Q: What does PET-OMat-S (machine-learned potential) give for ordered Sn0.5Si2.5C [P-42m, tetragonal] (remark: doubtful: the cell and its end members may not have kept one structure)?
A: The E_mix (ref. Sn3Si5 and Si5C3, both P-43m) is 244.3 meV/atom.

Task: estimate the r2SCAN result for YCo3Ni2 [Cmmm].
Answer: electronic DOS in a window of about ±0.4 eV centered on the Fermi energy 0.898 states/eV per atom, spin polarisation near the Fermi level -67.63 % and max. atomic spin moment ms 1.742 μB

Task: estimate the RPBE result for the (100) surface of theta-Al2O3 [C2/m] (11.6 Å film).
Answer: valence band maximum below the vacuum level 6.79 eV

Task: estimate the PBE result for SnP3 [R-3m, rhombohedral].
Answer: electronic DOS in a window of about ±0.4 eV centered on the Fermi energy 0.223 states/eV per atom

Task: estimate the HSE03 result for GeHfSn2Si2N8 [Pm, monoclinic].
Answer: calculated energy gap 2.41 eV

Task: estimate the PBEsol result for the (001) facet of BiZn [Pbca, orthorhombic] (d_slab = 12.4 Å).
Answer: surface formation energy 0.22 J m-2

Task: estimate the PBE+D3(BJ) result for the (100) facet of Ga2AlLi3O6 [C2/m, monoclinic] (d_slab = 12.6 Å).
Answer: electron affinity (EA) 5.06 eV

Q: What does HSE06@PBE give for the (010) facet of ordered Si0.5Ge0.5O2 [Cmmm, orthorhombic] (d_slab = 12.4 Å)?
A: The calculated minimum direct energy gap is 3.917 eV.

Q: What does B3LYP give for a neutral oxygen vacancy (V_O) (next to 4 Zn) in Zn2CdO3 [P3m1, trigonal] (supercell of 24 atoms)?
A: The calculated largest energy gap near the Fermi level is 1.556 eV and the calculated highest occupied to lowest unoccupied eigenvalue gap is 1.556 eV.

Task: estimate the PBE result for Ag substituting for Zn in ZnGeN2 [R3m] (1 in 7).
Answer: total spin moment ms of the cell 0.945 μB and max. atomic spin moment ms 0.162 μB

Q: What does LDA (VWN) give for a nanosheet of ZrSeTe [P3m1, trigonal] (5-layer-thick film)?
A: The electronic DOS in a window of about ±0.2 eV centered on the Fermi energy is 0.268 states/eV per atom.

Task: estimate the PBEsol result for a zinc substitutional on iridium (Zn_Ir) in CrB-type IrTh (1-in-12 replacement) (remark: doubtful: the average over energy may be far from the value at the Fermi level itself, and can even change the other way).
Answer: electronic DOS in a window of about ±0.4 eV centered on the Fermi energy 0.620 states/eV per atom

Task: estimate the r2SCAN result for a zinc substitutional on indium (Zn_In) in ordered Mg0.5Cd0.5In2S4 [F-43m, cubic] (12.5% Zn doping).
Answer: total spin moment ms of the cell 0.994 μB and max. atomic spin moment ms 0.092 μB

Experiment gives Al (Fm-3m) a work function of 4.41 eV.
Q: What does PBE give for the (10-11) facet of hcp Al [P63/mmc, hexagonal] (d_slab = 10.9 Å)?
A: The work function Φ is 3.86 eV.

Task: estimate the r2SCAN result for ordered Zr0.25Ti1.75N [Amm2, orthorhombic].
Answer: average volume per atom 12.8 Å3/atom

Task: estimate the LDA result for CoFe3B2 [Fmm2, orthorhombic].
Answer: lattice parameter along the a axis 4.088 angstrom, lattice parameter b 6.920 angstrom, c 7.001 angstrom, crystallographic density Dx 8.320 g/cm³, mean nearest-neighbour distance 2.084 angstrom and minimum nearest-neighbour distance 2.044 angstrom

Q: What does r2SCAN give for a neutral O interstitial in TaNbCo6 [P-6m2] (24-atom cell, from the pure elements)?
A: The formation energy E_f is -1.06 eV.

Task: estimate the PET-OMat-S (machine-learned potential) result for Nb2Ti3N5 [Immm, orthorhombic].
Answer: average volume per atom 10.2 Å3/atom

Q: What does HSE06@PBE give for the (001) facet of GeSi2 [C2/m, monoclinic] (H-passivated thin film, t = 10.1 Å)?
A: The electron affinity (EA) is 3.33 eV.

Q: What does r2SCAN give for the (110) surface of zinc-blende AlAs [F-43m] (6.1 Å film)?
A: The surface formation energy is 0.92 J m-2.

Q: What does PET-OMat-S (machine-learned potential) give for Fe3CoPtNi [P3m1]?
A: The softest optical mode frequency at q = 0 (negative if unstable) is 114.2 1/cm.

Task: estimate the PBE result for the (100) facet of NiPdGeSi [Pmn21, orthorhombic] (d_slab = 3.4 Å).
Answer: work function Φ 4.49 eV

Task: estimate the PBE result for the (111) facet of α-CaF2 (d_slab = 12.5 Å).
Answer: electron affinity (EA) 0.71 eV

Q: What does PBE+D3(BJ) give for Sb4SeS3I4 [Pm]?
A: The average volume per atom is 29.3 Å3/atom.

Q: What does revTPSS give for the (010) facet of ordered Mg0.25Cd0.25Zn0.5O [Amm2, orthorhombic] (d_slab = 4.0 Å) (remark: doubtful: it includes the strain energy of another functional's geometry)?
A: The surface formation energy is 2.60 J m-2.

Experiment gives Ag5PS4Cl2 (Amm2) an optical gap of 2.71 eV (at room temperature, by diffuse reflectance).
Task: estimate the PBE result for Ag5PS4Cl2 [Amm2, orthorhombic].
Answer: calculated largest energy gap near the Fermi level 1.464 eV and calculated highest occupied to lowest unoccupied eigenvalue gap 1.464 eV

Q: What does PW91 give for the (100) surface of Na4PdPtAs4 [C2/m] (6.8 Å film)?
A: The work function Φ is 2.14 eV.

Q: What does LDA give for a film with its surfaces parallel to the (110) planes of FeV (thickness ~10 Å, Al replacing the outermost V atoms)?
A: The magnetic moment is 0.00 μB/atom.

Q: What does PBE+D4 give for a neutral sulfur vacancy (V_S) in wurtzite ZnS [P63mc, hexagonal] (supercell of 36 atoms, under zinc-rich conditions) (remark: doubtful: it includes the strain energy of another functional's geometry)?
A: The formation energy E_f is 1.93 eV.

Task: estimate the PET-OMAD-S (machine-learned potential) result for ordered Cd0.5Hg0.5Te0.375S0.125Se0.5 [R3m, rhombohedral].
Answer: E_f -0.31 eV atom⁻¹

Q: What does r2SCAN give for a nanosheet of SbBr3 [C2/m, monoclinic] (layer count 1)?
A: The electron affinity (EA) is 4.13 eV.

Q: What does GLLB-SC give for ordered Sn0.5Si0.5C [R3m, rhombohedral]?
A: The electron band mass is 0.33 m_e.